Calculated properties

r2SCAN gives HfZrCS (P6_3mc) a shear modulus μ of 126 GPa, a Young's modulus E of 306 GPa, a Poisson ratio (ν) of 0.21, a ρ of 8.58 g/cm³, an incompressibility K of 178 GPa and a universal elastic anisotropy (A_U) of 0.07. r2SCAN gives pyrochlore-type lanthanum zirconate a shear modulus μ of 89.3 GPa, a Young's modulus E of 228 GPa, a Poisson ratio (ν) of 0.28, a ρ of 6.01 g/cm³, an incompressibility K of 170 GPa and a universal elastic anisotropy (A_U) of 0.01. In the lab, La2Zr2O7 (Fd-3m) shows a shear modulus of 94.2 GPa (pyrochlore, ceramic, 298 K, fully dense value, ultrasonic pulse-echo), a Young's modulus of 239 GPa (powder), a Poisson's ratio of 0.28, a density of 6 g/cm³ (pyrochlore, theoretical density from XRD lattice parameter, X-ray diffraction) and a bulk modulus of 168 GPa (powder, synchrotron XRD in a diamond anvil cell). r²SCAN+rVV10 gives Ba4SbAsO (Cmcm) a shear modulus μ of 22.1 GPa, a Young's modulus E of 56.0 GPa, a Poisson ratio (ν) of 0.27, a ρ of 5.27 g/cm³, an incompressibility K of 40.2 GPa and a universal elastic anisotropy (A_U) of 0.28. r²SCAN+rVV10 predicts that K2TiTeS2 (Cmcm) has a shear modulus μ of 14.9 GPa, a Young's modulus E of 37.8 GPa, a Poisson ratio (ν) of 0.26, a ρ of 3.12 g/cm³, an incompressibility K of 25.3 GPa and a universal elastic anisotropy (A_U) of 0.76. r2SCAN gives Ca3Au4In4 (Immm) a shear modulus μ of 20.6 GPa, a Young's modulus E of 56.2 GPa, a Poisson ratio (ν) of 0.36, a ρ of 8.67 g/cm³, an incompressibility K of 69.3 GPa and a universal elastic anisotropy (A_U) of 1.1. r2SCAN gives ordered TiNiCuIn0.5Al0.5 (P-4m2) a shear modulus μ of 64.4 GPa, a Young's modulus E of 170 GPa, a Poisson ratio (ν) of 0.32, a ρ of 7.34 g/cm³, an incompressibility K of 157 GPa and a universal elastic anisotropy (A_U) of 1.5. r2SCAN gives YSc5In3 (P6_3/mcm) a shear modulus μ of 41.3 GPa, a Young's modulus E of 103 GPa, a Poisson ratio (ν) of 0.24, a ρ of 5.07 g/cm³, an incompressibility K of 66.5 GPa and a universal elastic anisotropy (A_U) of 0.17. r2SCAN predicts that DyCr4Al8 (I4/mmm) has a shear modulus μ of 86.5 GPa, a Young's modulus E of 201 GPa, a Poisson ratio (ν) of 0.16, a ρ of 4.63 g/cm³, an incompressibility K of 97.9 GPa and a universal elastic anisotropy (A_U) of 0.07. r2SCAN predicts that Cr2NiRh5 (I4/mmm) has a shear modulus μ of 133 GPa, a Young's modulus E of 329 GPa, a Poisson ratio (ν) of 0.24, a ρ of 10.6 g/cm³, an incompressibility K of 211 GPa and a universal elastic anisotropy (A_U) of 0.50. r2SCAN predicts that Rh5B4 (P6_3/mmc) has a shear modulus μ of 91.8 GPa, a Young's modulus E of 247 GPa, a Poisson ratio (ν) of 0.35, a ρ of 9.57 g/cm³, an incompressibility K of 266 GPa and a universal elastic anisotropy (A_U) of 1.3. Experimentally, Rh5B4 (P63/mmc) has a density of 9.6 g/cm³ (hexagonal, theoretical density from lattice). r2SCAN predicts that TmPdGe (Imm2) has a shear modulus μ of 50.8 GPa, a Young's modulus E of 133 GPa, a Poisson ratio (ν) of 0.31, a ρ of 10.3 g/cm³, an incompressibility K of 112 GPa and a universal elastic anisotropy (A_U) of 0.25. r²SCAN+rVV10 gives manganese gallium selenide (MnGa2Se4) (P-42m) a shear modulus μ of 22.3 GPa, a Young's modulus E of 57.7 GPa, a Poisson ratio (ν) of 0.29, a ρ of 4.93 g/cm³, an incompressibility K of 45.5 GPa and a universal elastic anisotropy (A_U) of 1.3. Experimentally, MnGa2Se4 (low-pressure tetragonal phase, I-4) has a bulk modulus of 44 GPa (high-pressure X-ray diffraction). r2SCAN predicts that LaMgGa4 (P6/mmm) has a shear modulus μ of 34.4 GPa, a Young's modulus E of 88.3 GPa, a Poisson ratio (ν) of 0.28, a ρ of 5.99 g/cm³, an incompressibility K of 68.1 GPa and a universal elastic anisotropy (A_U) of 1.8. r2SCAN predicts that niobium oxytrifluoride (NbOF3) (P2_12_12_1) has a shear modulus μ of 28.4 GPa, a Young's modulus E of 66.9 GPa, a Poisson ratio (ν) of 0.18, a ρ of 4.14 g/cm³, an incompressibility K of 33.5 GPa and a universal elastic anisotropy (A_U) of 0.40. r2SCAN predicts that rock-salt hafnium carbide (Fm-3m) has a shear modulus μ of 195 GPa, a Young's modulus E of 463 GPa, a Poisson ratio (ν) of 0.19, a ρ of 12.7 g/cm³, an incompressibility K of 246 GPa and a universal elastic anisotropy (A_U) of 0.01. Experimentally, it has a shear modulus of 179 GPa (ceramic, 298 K, self-bonded sintered compact), a Young's modulus of 421 GPa (298 K), a Poisson's ratio of 0.18 (cubic), a density of 12.6 g/cm³ (NaCl type) and a bulk modulus of 241 GPa (298 K). r²SCAN+rVV10 gives Sn2Sb2Se5 (P-3m1) a shear modulus μ of 24.4 GPa, a Young's modulus E of 61.0 GPa, a Poisson ratio (ν) of 0.25, a ρ of 5.98 g/cm³, an incompressibility K of 38.4 GPa and a universal elastic anisotropy (A_U) of 1.3. r2SCAN predicts that Y2ScAs3 (I4/mmm) has a shear modulus μ of 57.5 GPa, a Young's modulus E of 140 GPa, a Poisson ratio (ν) of 0.22, a ρ of 5.29 g/cm³, an incompressibility K of 83.3 GPa and a universal elastic anisotropy (A_U) of 0.42. r2SCAN predicts that CoRh5S8 (F-43m) has a shear modulus μ of 49.8 GPa, a Young's modulus E of 130 GPa, a Poisson ratio (ν) of 0.30, a ρ of 5.80 g/cm³, an incompressibility K of 110 GPa and a universal elastic anisotropy (A_U) of 0.01. r2SCAN predicts that PdV2O6 (C2/c) has a shear modulus μ of 18.9 GPa, a Young's modulus E of 51.2 GPa, a Poisson ratio (ν) of 0.36, a ρ of 4.03 g/cm³, an incompressibility K of 49.4 GPa and a universal elastic anisotropy (A_U) of 15. r2SCAN gives La3Ir4Sn4 (I-43m) a shear modulus μ of 34.2 GPa, a Young's modulus E of 94.0 GPa, a Poisson ratio (ν) of 0.37, a ρ of 10.5 g/cm³, an incompressibility K of 123 GPa and a universal elastic anisotropy (A_U) of 1.2. r2SCAN gives calcium pyrosulfate (CaS2O7) (P-1) a shear modulus μ of 10.5 GPa, a Young's modulus E of 27.1 GPa, a Poisson ratio (ν) of 0.29, a ρ of 2.13 g/cm³, an incompressibility K of 14.9 GPa and a universal elastic anisotropy (A_U) of 5.9. r²SCAN+rVV10 predicts that BaAs (P-62m) has a shear modulus μ of 18.1 GPa, a Young's modulus E of 46.9 GPa, a Poisson ratio (ν) of 0.29, a ρ of 4.93 g/cm³, an incompressibility K of 37.9 GPa and a universal elastic anisotropy (A_U) of 0.24. r2SCAN gives Eu5Si3 (I4/mcm) a shear modulus μ of 26.7 GPa, a Young's modulus E of 65.4 GPa, a Poisson ratio (ν) of 0.22, a ρ of 6.21 g/cm³, an incompressibility K of 38.5 GPa and a universal elastic anisotropy (A_U) of 0.44. r2SCAN predicts that Ag3Ga (Imm2) has a shear modulus μ of 25.7 GPa, a Young's modulus E of 70.8 GPa, a Poisson ratio (ν) of 0.38, a ρ of 9.65 g/cm³, an incompressibility K of 97.9 GPa and a universal elastic anisotropy (A_U) of 0.68.